Simulation summary

At the revPBE+D3(BJ) level, a freestanding sheet of CuTe2Br (lattice parameters set to CuTe2Cl values) shows an ionization energy of 4.81 eV.

At the MACE-MPA-0 (machine-learned potential) level, GeFe2O4 (space group Fd-3m) shows a volume per atom of 11.3 Å³/atom. Experiment gives it a volume of 10.63 Å³/atom (diffraction).

According to SevenNet-l3i5 (machine-learned potential), CuInC2O6 (space group R-3) has a formation energy per atom of -1.23 eV atom⁻¹.

At the MACE-MPA-0 (machine-learned potential) level, MnFePtAl (space group F-43m) shows a lowest optical phonon frequency at Γ (imaginary shown as negative) of 164.4 cm^-1.

According to PBEsol, Nb3VCN3 (space group Pmm2) has a calculated band gap of 0.00 eV.

At the GFN1-xTB (tight binding) level, ordered InP0.6As0.4 (space group I-4m2) (-1% [100] uniaxial strain) shows a strain-induced change in total energy of 0.498 meV per atom and a tension-positive uniaxial stress of -0.591 GPa.

According to rev-vdW-DF2, SnGe2Sb2S6 (space group R3m) has a formation energy per atom of -0.35 eV atom⁻¹.

At the PBEsol level, MgAlSe2I (space group P2/m) (+1.8% shear, axes [001] and [010]) shows a ⟨d_NN⟩ of 2.581 Å, a minimum first-shell distance around Al of 2.454 Å and a maximum first-shell bond length around aluminum of 2.492 Å.

At the PET-OMat-S (machine-learned potential) level, HfZrSi2O8 (space group I-4m2) (-2.4% uniaxial strain along [100]) shows a volume per atom of 10.9 Å³/atom.

At the PBE level, ordered Al0.5In1.5O3 (space group R32) (ordered, space group R3, 38% unlike pairs) (remark: doubtful) shows a directional harmonic mean hole mass ⟨1/m_h*⟩⁻¹ of 4.591 mₑ.

According to LDA, ScSbSe2Te (space group R3m) has an electron band mass of 1.06 mₑ.

According to PBE, ordered Ga0.8Al0.2P (space group Imm2) ((001)-plane biaxial strain: -3.6%, cell clamped out of plane) has a ⟨d_NN⟩ of 2.326 Å, a minimum first-shell distance around Al of 2.325 Å and a maximum first-shell bond length around aluminum of 2.326 Å.

According to revPBE, MgMn5S3Se3 (space group P3m1) has a total magnetic moment per atom of 2.08 μ_B/atom.

At the LDA level, stannous sulfide (SnS) (space group P-6m2) shows an elastic stiffness coefficient c13 of 49.59 GPa, an elastic stiffness coefficient c33 of 165.4 GPa, an elastic stiffness coefficient c44 of 25.44 GPa, a Poisson's ratio from the Hill-averaged bulk and shear moduli of 0.356, a longitudinal wave velocity of the polycrystalline aggregate of 3.836 km/s and a speed of sound (shear waves, polycrystal) of 1.815 km/s. In experiments on SnS (Pnma), the Poisson's ratio is 0.37 (ultrasonic pulse echo), the longitudinal speed of sound is 3715 m/s (ultrasonic pulse echo) and the transverse speed of sound is 1701 m/s (ultrasonic pulse echo).

At the HSE06 level, a freestanding sheet of PtAsF (uniaxial strain of +3% in the sheet plane, transverse to the shortest primitive vector) (remark: doubtful) shows an ionization energy of 6.75 eV.

According to PBE, NbVN2 (space group P3m1) (-1% [1-100] uniaxial strain) has an average transverse strain of 0.392 %.